Computed values

C15 Al2La; revPBE+D3; effective isotropic shear modulus μ: 51.8 GPa; orientation-averaged Young's modulus: 126 GPa; isotropic Poisson's ratio: 0.215; stiffness matrix element C11: 154 GPa; stiffness matrix element C12: 33.3 GPa; stiffness matrix element C13: 33.3 GPa; vs observed: C11 = 144 GPa
antifluorite GeMg2; r2SCAN+D3; effective isotropic shear modulus μ: 51.7 GPa; orientation-averaged Young's modulus: 120 GPa; isotropic Poisson's ratio: 0.157; stiffness matrix element C11: 128 GPa; stiffness matrix element C12: 23.0 GPa; stiffness matrix element C13: 23.0 GPa; vs observed: shear modulus = 46.9 GPa (single crystal, isotropic average of measured single-crystal elastic constants), C11 = 117.9 GPa, C12 = 23 GPa
chalcopyrite CuGaTe2 (space group No. 122); rev-vdW-DF2; effective isotropic shear modulus μ: 24.0 GPa; orientation-averaged Young's modulus: 62.1 GPa; isotropic Poisson's ratio: 0.293; stiffness matrix element C11: 70.8 GPa; stiffness matrix element C12: 40.3 GPa; stiffness matrix element C13: 39.7 GPa; vs observed: Young's modulus = 60.4 GPa (chalcopyrite, ultrasound)
chalcopyrite AgGaSe2; OFR2; effective isotropic shear modulus μ: 16.6 GPa; orientation-averaged Young's modulus: 45.7 GPa; isotropic Poisson's ratio: 0.375; stiffness matrix element C11: 78.6 GPa; stiffness matrix element C12: 53.8 GPa; stiffness matrix element C13: 53.2 GPa; vs observed: C11 = 80.1 GPa (inelastic neutron scattering), C12 = 51.6 GPa (inelastic neutron scattering), C13 = 52.6 GPa (inelastic neutron scattering)
O5PRbTi (space group No. 33); BLYP; effective isotropic shear modulus μ: 44.1 GPa; orientation-averaged Young's modulus: 110 GPa; isotropic Poisson's ratio: 0.249; stiffness matrix element C11: 129 GPa; stiffness matrix element C12: 39.9 GPa; stiffness matrix element C13: 42.9 GPa
D88 Si3Ti5; DFT-PBE; effective isotropic shear modulus μ: 94.0 GPa; orientation-averaged Young's modulus: 230 GPa; isotropic Poisson's ratio: 0.225; stiffness matrix element C11: 280 GPa; stiffness matrix element C12: 111 GPa; stiffness matrix element C13: 53.7 GPa; vs observed: shear modulus = 96 GPa (single crystal, Hill average of elastic constants measured by resonance), Young's modulus = 268 GPa (nanoindentation), Poisson's ratio = 0.22 (hexagonal D88 (Mn5Si3 type), single crystal, derived from measured single-crystal elastic constants), C11 = 285 GPa (hexagonal Si3Ti5, 298 K), C12 = 106 GPa (single crystal, rectangular parallelepiped resonance), C13 = 53.4 GPa (single crystal, rectangular parallelepiped resonance)
CeB6 (space group Pm-3m); RPBE; effective isotropic shear modulus μ: 115 GPa; orientation-averaged Young's modulus: 278 GPa; isotropic Poisson's ratio: 0.213; stiffness matrix element C11: 461 GPa; stiffness matrix element C12: 11.5 GPa; stiffness matrix element C13: 11.5 GPa; vs observed: C11 = 472 GPa (experiment of Nakamura et al. 1994), C12 = 16 GPa (experiment of Lüthi et al. 1984)
cubic Lu2O3; B3LYP; effective isotropic shear modulus μ: 74.4 GPa; orientation-averaged Young's modulus: 192 GPa; isotropic Poisson's ratio: 0.291; stiffness matrix element C11: 239 GPa; stiffness matrix element C12: 110 GPa; stiffness matrix element C13: 110 GPa; vs observed: shear modulus = 69.31 GPa (Mn2O3 type, polycrystal, 293 K, 96% dense, resonance), Young's modulus = 200 GPa (ceramic), Poisson's ratio = 0.3 (ceramic)
Ba4O10Ru3 (space group No. 64); r2SCAN+rVV10; effective isotropic shear modulus μ: 51.7 GPa; orientation-averaged Young's modulus: 135 GPa; isotropic Poisson's ratio: 0.303; stiffness matrix element C11: 193 GPa; stiffness matrix element C12: 79.2 GPa; stiffness matrix element C13: 72.6 GPa
cubic perovskite KO3Ta; SCAN; effective isotropic shear modulus μ: 137 GPa; orientation-averaged Young's modulus: 339 GPa; isotropic Poisson's ratio: 0.237; stiffness matrix element C11: 472 GPa; stiffness matrix element C12: 85.8 GPa; stiffness matrix element C13: 85.8 GPa; vs observed: shear modulus = 124 GPa, Young's modulus = 316 GPa, Poisson's ratio = 0.27, C11 = 434.4 GPa (cubic perovskite, single crystal, Brillouin scattering), C12 = 103 GPa (cubic, single crystal, 298 K)
rock-salt AgBr (space group No. 225); AM05; effective isotropic shear modulus μ: 9.70 GPa; orientation-averaged Young's modulus: 27.2 GPa; isotropic Poisson's ratio: 0.402; stiffness matrix element C11: 66.0 GPa; stiffness matrix element C12: 36.6 GPa; stiffness matrix element C13: 36.6 GPa; vs observed: shear modulus = 8.8 GPa, Young's modulus = 24.7 GPa, Poisson's ratio = 0.398 (rock salt, 298 K, Hill average of single-crystal constants, ultrasonic pulse), C11 = 56.3 GPa (cubic, single crystal, 298 K), C12 = 32.7 GPa (300 K)
Cl4Cs2Cu (space group No. 62); optB88-vdW; effective isotropic shear modulus μ: 5.35 GPa; orientation-averaged Young's modulus: 14.5 GPa; isotropic Poisson's ratio: 0.352; stiffness matrix element C11: 29.0 GPa; stiffness matrix element C12: 7.4 GPa; stiffness matrix element C13: 13.0 GPa
alpha-NiS; DFT-r2SCAN; effective isotropic shear modulus μ: 50.9 GPa; stiffness matrix element C11: 192 GPa; stiffness matrix element C12: 79.4 GPa; stiffness matrix element C13: 72.2 GPa; stiffness matrix element C33: 181 GPa; stiffness matrix element C66: 56.3 GPa
wurtzite CuH; revPBE; effective isotropic shear modulus μ: 32.2 GPa; orientation-averaged Young's modulus: 87.4 GPa; isotropic Poisson's ratio: 0.356; stiffness matrix element C11: 143 GPa; stiffness matrix element C12: 80.2 GPa; stiffness matrix element C13: 80.1 GPa
C4HgK2N4 (space group No. 227); r2SCAN0; effective isotropic shear modulus μ: 3.06 GPa; orientation-averaged Young's modulus: 8.67 GPa; isotropic Poisson's ratio: 0.417; stiffness matrix element C11: 23.0 GPa; stiffness matrix element C12: 14.6 GPa; stiffness matrix element C13: 14.6 GPa
Nb2SnC MAX phase (space group P63/mmc); HSEsol; effective isotropic shear modulus μ: 99.3 GPa; orientation-averaged Young's modulus: 254 GPa; isotropic Poisson's ratio: 0.280; stiffness matrix element C11: 300 GPa; stiffness matrix element C12: 115 GPa; stiffness matrix element C13: 151 GPa; vs observed: Young's modulus = 216 GPa
antifluorite BBe2 (space group No. 225); rev-vdW-DF2; effective isotropic shear modulus μ: 114 GPa; orientation-averaged Young's modulus: 271 GPa; isotropic Poisson's ratio: 0.194; stiffness matrix element C11: 263 GPa; stiffness matrix element C12: 89.9 GPa; stiffness matrix element C13: 89.9 GPa; vs observed: shear modulus = 123 GPa (ceramic, ultrasonic velocity)
eitelite C2MgNa2O6; B3LYP; effective isotropic shear modulus μ: 36.8 GPa; orientation-averaged Young's modulus: 93.3 GPa; isotropic Poisson's ratio: 0.267; stiffness matrix element C11: 174 GPa; stiffness matrix element C12: 45.6 GPa; stiffness matrix element C13: 24.0 GPa
Ta4AlC3 (space group P63/mmc); optB88-vdW; effective isotropic shear modulus μ: 145 GPa; orientation-averaged Young's modulus: 362 GPa; isotropic Poisson's ratio: 0.247; stiffness matrix element C11: 450 GPa; stiffness matrix element C12: 134 GPa; stiffness matrix element C13: 142 GPa; vs observed: shear modulus = 132 GPa (β, 413 MAX phase), Young's modulus = 324 GPa (β, 413 MAX phase), Poisson's ratio = 0.23 (β)
BaF4Mg (space group No. 36); AM05; effective isotropic shear modulus μ: 29.5 GPa; orientation-averaged Young's modulus: 75.7 GPa; isotropic Poisson's ratio: 0.284; stiffness matrix element C11: 133 GPa; stiffness matrix element C12: 33.9 GPa; stiffness matrix element C13: 62.7 GPa; vs observed: shear modulus = 33.18 GPa (orthorhombic, 293 K, Hill average of measured single-crystal constants, ultrasonic pulse), Poisson's ratio = 0.269 (orthorhombic, 293 K, Hill average of measured single-crystal constants, ultrasonic pulse)
CaIrO3 (space group No. 63); vdW-DF3-opt2; effective isotropic shear modulus μ: 76.2 GPa; orientation-averaged Young's modulus: 199 GPa; isotropic Poisson's ratio: 0.307; stiffness matrix element C11: 383 GPa; stiffness matrix element C12: 105 GPa; stiffness matrix element C13: 81.3 GPa
Bi12O20Si (space group No. 197); DFT-PBEsol; effective isotropic shear modulus μ: 33.4 GPa; orientation-averaged Young's modulus: 85.1 GPa; isotropic Poisson's ratio: 0.274; stiffness matrix element C11: 127 GPa; stiffness matrix element C12: 30.5 GPa; stiffness matrix element C13: 30.5 GPa; vs observed: shear modulus = 33 GPa, Young's modulus = 84 GPa, Poisson's ratio = 0.28, C11 = 129.8 GPa (cubic, single crystal, 298 K), C12 = 30.2 GPa
ceria (CeO2) (space group No. 225); r2SCANh; effective isotropic shear modulus μ: 81.5 GPa; orientation-averaged Young's modulus: 216 GPa; isotropic Poisson's ratio: 0.323; stiffness matrix element C11: 388 GPa; stiffness matrix element C12: 110 GPa; stiffness matrix element C13: 110 GPa; vs observed: shear modulus = 82.7 GPa (cubic fluorite, ceramic, ultrasonic shear sound speed and XRD density), Young's modulus = 249 GPa (fluorite, polycrystal, 298 K), Poisson's ratio = 0.311 (cubic), C11 = 403 GPa (Brillouin scattering), C12 = 105 GPa (Brillouin scattering)
sillenite-type Bi12GeO20; rVV10; effective isotropic shear modulus μ: 32.3 GPa; orientation-averaged Young's modulus: 82.2 GPa; isotropic Poisson's ratio: 0.271; stiffness matrix element C11: 120 GPa; stiffness matrix element C12: 29.4 GPa; stiffness matrix element C13: 29.4 GPa; vs observed: shear modulus = 32 GPa, Young's modulus = 82 GPa, Poisson's ratio = 0.28, C11 = 128 GPa (single crystal, 300 K), C12 = 30.5 GPa (single crystal, constant electric field)
CaTi2O4-type Cr2MgO4; DFT-PBE; effective isotropic shear modulus μ: 92.6 GPa; orientation-averaged Young's modulus: 238 GPa; isotropic Poisson's ratio: 0.283; stiffness matrix element C11: 333 GPa; stiffness matrix element C12: 107 GPa; stiffness matrix element C13: 69.2 GPa
rock-salt CsH (space group Fm-3m); vdW-DF2; effective isotropic shear modulus μ: 7.12 GPa; orientation-averaged Young's modulus: 17.4 GPa; isotropic Poisson's ratio: 0.223; stiffness matrix element C11: 25.1 GPa; stiffness matrix element C12: 3.2 GPa; stiffness matrix element C13: 3.2 GPa
Eu3Fe5O12 (space group No. 230); PBE+D3; effective isotropic shear modulus μ: 56.1 GPa; orientation-averaged Young's modulus: 148 GPa; isotropic Poisson's ratio: 0.316; stiffness matrix element C11: 208 GPa; stiffness matrix element C12: 95.9 GPa; stiffness matrix element C13: 95.9 GPa; vs observed: shear modulus = 74.5 GPa (garnet, 298 K, Hill average of single-crystal stiffnesses), Young's modulus = 192.6 GPa (garnet, 298 K, Hill average of single-crystal stiffnesses), Poisson's ratio = 0.293 (garnet, 298 K, Hill average of single-crystal stiffnesses), C11 = 251 GPa (garnet, single crystal, 300 K), C12 = 107 GPa (garnet, single crystal, 300 K)
B3 BeTe; optB86b-vdW; effective isotropic shear modulus μ: 40.2 GPa; orientation-averaged Young's modulus: 98.0 GPa; isotropic Poisson's ratio: 0.218; stiffness matrix element C11: 97.0 GPa; stiffness matrix element C12: 38.5 GPa; stiffness matrix element C13: 38.5 GPa; vs observed: BeTe (F-43m): C11 = 89 GPa (film, Raman frequencies of folded acoustic phonons)
MnP-type AsCr; DFT-PBE; effective isotropic shear modulus μ: 70.0 GPa; orientation-averaged Young's modulus: 167 GPa; isotropic Poisson's ratio: 0.192; stiffness matrix element C11: 173 GPa; stiffness matrix element C12: 63.5 GPa; stiffness matrix element C13: 59.9 GPa
alpha-Zr; DFT-PBE; effective isotropic shear modulus μ: 34.7 GPa; orientation-averaged Young's modulus: 92.7 GPa; isotropic Poisson's ratio: 0.335; stiffness matrix element C11: 145 GPa; stiffness matrix element C12: 62.6 GPa; stiffness matrix element C13: 66.3 GPa; vs observed: shear modulus = 36 GPa (α (hcp)), Young's modulus = 90 GPa, Poisson's ratio = 0.33 (298 K, crystal bar), C11 = 143.4 GPa (hcp, single crystal, 298 K), C12 = 72.5 GPa (hexagonal, single crystal, 298 K), C13 = 65.3 GPa (single crystal, 298 K)
L12 Ni3Si; revPBE+D3; effective isotropic shear modulus μ: 126 GPa; orientation-averaged Young's modulus: 323 GPa; isotropic Poisson's ratio: 0.281; stiffness matrix element C11: 358 GPa; stiffness matrix element C12: 189 GPa; stiffness matrix element C13: 189 GPa; vs observed: Young's modulus = 139.3 GPa
LaO4P (space group No. 14); revPBE; effective isotropic shear modulus μ: 41.4 GPa; orientation-averaged Young's modulus: 108 GPa; isotropic Poisson's ratio: 0.301; stiffness matrix element C11: 207 GPa; stiffness matrix element C12: 67.8 GPa; stiffness matrix element C13: 66.8 GPa; vs observed: shear modulus = 58 GPa (polycrystal), Young's modulus = 133 GPa (polycrystal), Poisson's ratio = 0.28 (monazite)